{"formula": "beta-trisilicon tetranitride", "case": "initialized in the P63 phase", "xc": "PBE", "lowest optical phonon frequency at Γ (imaginary shown as negative) [cm^-1]": 176.4, "average ε∞": 4.272, "measured": "electronic permittivity = 4"}
{"formula": "indium tungsten oxide (In6WO12)", "sg": "R-3", "case": "uniaxial ε_[11-20] = +2%, ε⊥ = 0", "xc": "CHGNet 0.3.0 (machine-learned potential)", "strain energy Es [meV per atom]": 2.877, "uniaxial stress (+ tensile, − compressive) [GPa]": 3.584}
{"formula": "PtFe2", "sg": "P-3m1", "xc": "PBE", "remark": "doubtful", "average nearest-neighbor distance [angstrom]": 2.528}
{"formula": "In3GaP3Sb", "sg": "Pm", "case": "under uniaxial strain of -1% in the [010] direction", "xc": "LDA", "V/N [Å³/atom]": 25.5}
{"formula": "scandium gallium aluminum nitride (Sc2GaAl3N6)", "sg": "Cm", "case": "uniaxial ε_[001] = +2%, ε⊥ = 0", "xc": "PBEsol", "strain energy Es [meV per atom]": 3.894, "uniaxial stress (+ tensile, − compressive) [GPa]": 5.457}
{"formula": "carbon", "case": "ultrathin sheet", "xc": "PBEsol", "electron work function [eV]": 4.31}
{"formula": "strontium ruthenium tantalum oxide (Sr2RuTaO6)", "sg": "P4/mmm", "case": "under biaxial strain of +1.6% in the (001) plane, other dimensions fixed", "xc": "r2SCAN", "magnetic moment [Bohr magnetons per atom]": 0.11}
{"formula": "yttrium orthoniobate", "sg": "P21", "xc": "PBEsol", "V/N [Å³/atom]": 11.8, "measured": "YNbO4 (C2/c): volume = 12.22 Å³/atom (diffraction)"}
{"formula": "Ge2Si", "sg": "Imma", "xc": "LDA", "directional harmonic mean hole mass ⟨1/mh*⟩⁻¹ [m0]": 0.102}
{"formula": "LaHfNO2", "sg": "Pmma", "xc": "PBE", "calculated lowest direct bandgap [eV]": 1.227, "measured": "LaHfNO2 (Pnma): band gap = 3.35 eV"}
{"formula": "barium calcium hydride (Ba3CaH8)", "sg": "Pm-3m", "xc": "PET-MAD-S 1.6+D3(BJ) (machine-learned potential)", "V/N [Å³/atom]": 18.4}
{"formula": "MnSe", "sg": "P63/mmc", "case": "+1.5% biaxial strain in the (10-10) plane", "xc": "HSE06", "magnetic moment [Bohr magnetons per atom]": 0.00}
{"formula": "scandium gallium nitride (Sc4GaN5)", "sg": "R3m", "xc": "PBEsol", "V/N [Å³/atom]": 13.7}
{"formula": "lanthanum copper oxyselenide", "sg": "P4/nmm", "case": "biaxially strained by -2% in the (001) plane", "xc": "PBE", "strain energy Es [meV per atom]": 7.012, "average in-plane stress (tensile positive) [GPa]": -3.058}
{"formula": "KMgNiO6I", "sg": "P312", "case": "+3.6% biaxial strain in the (0001) plane", "xc": "r2SCAN", "remark": "doubtful", "directional harmonic mean hole mass ⟨1/mh*⟩⁻¹ [m0]": 4.099, "strain energy Es [meV per atom]": 29.14}
{"formula": "bcc Fe", "sg": "Im-3m", "xc": "RPBE", "V/N [Å³/atom]": 11.7, "measured": "volume = 11.70 Å³/atom (8 K, diffraction)"}
{"formula": "cubic perovskite lanthanum aluminium oxide", "case": "under uniaxial strain of +2% in the [110] direction", "xc": "SCAN", "me* [m0]": 0.54}
{"formula": "Al4P2AsSb", "sg": "Pmm2", "case": "8 GPa", "xc": "revTPSS", "calculated energy gap [eV]": 0.20}
{"formula": "HfTiSe4", "sg": "C2/m", "case": "-1.5% biaxial strain in the (001) plane", "xc": "LDA", "mean density of states in a window of roughly ±0.2 eV centred on EF [states/eV per atom]": 0.216}
{"formula": "Nb2W3C2N3", "sg": "Pm", "xc": "LDA", "shortest N–neighbor distance in the first coordination shell [angstrom]": 2.159, "distance from nitrogen to the furthest atom in its first coordination sphere [angstrom]": 2.208}
{"formula": "indium aluminum oxide (InAlO3)", "sg": "R3", "xc": "MACE-MPA-0 (machine-learned potential)", "V/N [Å³/atom]": 11.6}
{"formula": "GaAlPSb", "sg": "Pmm2", "xc": "PET-OMat-S+D3(BJ) (machine-learned potential)", "remark": "without LO-TO splitting", "maximum zone-center phonon frequency (no LO-TO splitting) [cm^-1]": 404}
{"formula": "Ge3Si3N8", "sg": "P-6", "case": "under uniaxial strain of +0.5% in the [0001] direction", "xc": "PBEsol", "V/N [Å³/atom]": 11.4}
{"formula": "barium strontium tantalum oxide (Ba3SrTa2O9)", "sg": "P63/mmc", "xc": "PBEsol", "V/N [Å³/atom]": 16.4, "measured": "volume = 16.34 Å³/atom (diffraction)"}